Calculated properties

vdW-DF3-opt1 predicts that Ti3In (Pm-3m) has a formation energy per atom of -0.1 eV per atom. HISS predicts that MnNi2Al (Fm-3m) has a min. optical phonon freq. at Γ (imag. as negative) of 232.7 1/cm. r²SCAN gives Sc6GaN7 (Immm) a computed bandgap energy of 0.7 eV. Experimentally, Ta2Co (I4/mcm) has a volume of 15.49 Å³/atom (diffraction). r2SCAN+SOC gives Ta2Co (I4/mcm) an atomic volume of 15 Å^3/atom. PET-OMat-S (machine-learned potential) predicts that NaZnP (P63/mmc) (remark: without LO-TO splitting) has a top zone-centre optical mode of 328 1/cm. PET-OMat-S+D3(BJ) (machine-learned potential) gives BeZn2S3 (R3m) an atomic volume of 18 Å^3/atom. GGA-PBEsol gives GdIr (P63/mmc) an atomic volume of 22 Å^3/atom. LDA predicts that V2Ni (Fmmm) ((010)-plane biaxial strain: +1%) has a DOS near EF (about ±0.2 eV) of 1.014 states/eV per atom, a mean carrier speed at the Fermi energy of 3.319 10⁵ m/s, an elastic strain energy of 2.480 meV per atom and a mean biaxial stress (tension positive) of 3.142 GPa. r²SCAN gives CaPdAuZn (R3m) (same cell size and shape as CaPdCuZn) an average nearest-neighbour interatomic distance of 2.677 Å and a mean bond length between the Au site and its 10 nearest neighbours of 2.845 Å. r²SCAN predicts that CoAlSi (P21/m) (at 3 GPa) has an atomic volume of 13 Å^3/atom. When unstrained MgGeO3 (R-3) is measured, the highest zone-centre phonon is 719 cm⁻¹ (powder, 293 K, Raman spectroscopy). GGA-PBEsol gives magnesium metagermanate (MgGeO3) (R32) (same cell size and shape as MgSiO3) (remark: without LO-TO splitting) a top zone-centre optical mode of 779 1/cm. BLYP gives Rb2ZrCl6 (R-3) a computed minimum direct band gap of 3.563 eV. MACE-MPA-0 (machine-learned potential) gives RePt8 (I4/mmm) (remark: without LO-TO splitting) a top zone-centre optical mode of 165 1/cm. In the lab, Cu2GeS3 (Cc) shows a band gap of 1.65 eV (powder, 295 K, quantum-efficiency edge). HISS gives monoclinic copper germanium sulphide a computed bandgap energy of 2.0 eV. r²SCAN gives CsKAuAs (P21/m) (pressure: 2 GPa) (remark: doubtful) an εs of 11. WC gives TiCrN2 (P4/mmm) a DOS near EF (about ±0.4 eV) of 0.438 states/eV per atom, a spin polarization near the Fermi level of 10.99 % and a max. atomic spin moment ms of 2.281 μB.